First-principles data

Q: What does r²SCAN give for TiTa2NbC4 (Pmm2)?
A: The lattice constant a is 3.137 Å, the lattice constant b is 4.441 Å, the lattice constant c is 6.273 Å, the density is 10.46 g/cm³ and the mean distance to the nearest neighbour is 2.204 Å.

Q: What does HSE06 give for ordered Cs0.5K0.5MgSb0.25As0.75 (I4mm) ((001) biaxial strain, ε = -1.5%)?
A: The lattice constant a is 6.507 Å, the lattice constant c is 17.39 Å, the density is 3.554 g/cm³, the mean distance to the nearest neighbour is 3.002 Å, the shortest distance from Sb to its first shell of neighbours is 2.869 Å and the longest distance from Sb to its first shell of neighbours is 2.869 Å.

Task: estimate the r²SCAN result for ordered Mg0.5Cd0.25Zn0.25Se (R3m).
Answer: lattice constant a 4.185 Å, lattice constant c 41.15 Å, density 4.329 g/cm³ and mean distance to the nearest neighbour 2.539 Å

Q: What does r²SCAN give for V4Pd (Fmmm)?
A: The lattice constant a is 4.237 Å, the lattice constant b is 4.242 Å, the lattice constant c is 15.11 Å, the density is 7.589 g/cm³, the mean distance to the nearest neighbour is 2.570 Å and the mean distance from Pd to its 14 nearest neighbours is 2.821 Å.

Task: estimate the r²SCAN result for CaAg2 (Imma) ((010) biaxial strain, ε = +1.5%).
Answer: lattice constant a 4.748 Å, lattice constant b 7.181 Å, lattice constant c 8.235 Å, density 6.051 g/cm³, mean distance to the nearest neighbour 2.923 Å and shortest distance from Ag to its first shell of neighbours 2.772 Å
Experimentally, CaAg2 (Imma) has a = 4.68, b = 7.26, c = 8.14 Å (diffraction, on the paper's own axes).

Q: What does r²SCAN give for ordered Sc0.5Al0.5N (R3m) (pressure: 12 GPa)?
A: The lattice constant a is 3.186 Å, the lattice constant c is 15.97 Å, the density is 3.547 g/cm³, the mean distance to the nearest neighbour is 1.909 Å, the shortest distance from Sc to its first shell of neighbours is 2.006 Å and the longest distance from Sc to its first shell of neighbours is 2.098 Å.

Task: estimate the r²SCAN result for RbCdIrBr4Cl2 (C2) (+1.2% biaxial strain in the (100) plane).
Answer: lattice constant a 6.600 Å, lattice constant b 11.99 Å, lattice constant c 7.611 Å, density 4.318 g/cm³, mean distance to the nearest neighbour 2.556 Å and shortest distance from Rb to its first shell of neighbours 3.247 Å

Q: What does r²SCAN give for MgZr2Ti (P4/mmm)?
A: The lattice constant a is 3.038 Å, the lattice constant c is 9.376 Å, the density is 4.885 g/cm³ and the mean distance to the nearest neighbour is 3.014 Å.

Task: estimate the r2SCAN+rVV10 result for WOBr3 (C2/m) (-2% uniaxial strain along [100]).
Answer: lattice constant a 12.82 Å, lattice constant b 3.759 Å, lattice constant c 11.27 Å, density 6.003 g/cm³, mean distance to the nearest neighbour 2.245 Å and shortest distance from Br to its first shell of neighbours 2.413 Å
Experimentally, unstrained WOBr3 (phase not stated) has a density of 5.87 g/cm³.

Q: What does r²SCAN give for ThCr2Si2-type SrRh2As2 (ε_[001] = +2.4%, uniaxial)?
A: The lattice constant a is 4.012 Å, the lattice constant c is 12.51 Å, the density is 7.312 g/cm³, the mean distance to the nearest neighbour is 2.623 Å, the shortest distance from As to its first shell of neighbours is 2.449 Å and the longest distance from As to its first shell of neighbours is 2.449 Å.
In experiments on unstrained SrRh2As2 (I4/mmm), a = 4.112, c = 11.431 Å (single crystal, single-crystal X-ray diffraction).

Q: What does HSE06+D3 give for NOClF4 (I4cm) (pressure: 3 GPa)?
A: The lattice constant a is 5.965 Å, the density is 2.610 g/cm³ and the mean distance to the nearest neighbour is 1.572 Å.

Task: estimate the HSE06 result for K2CaH3F (Immm) ((001) biaxial strain, ε = +0.5%).
Answer: lattice constant a 4.429 Å, lattice constant b 4.446 Å, lattice constant c 14.04 Å, density 1.685 g/cm³, mean distance to the nearest neighbour 2.365 Å and shortest distance from H to its first shell of neighbours 2.215 Å